DFT results

formula & symmetry & measured & method & volume [Å³/atom] \\
\hline
CuS (cupric sulfide) & P42/mmc & CuS (P63/mmc): volume = 17.01 Å³/atom (diffraction) & r2SCAN+D4 & 17.6 \\
Al4NAs2Sb & I-4 & - & r²SCAN & 20.2 \\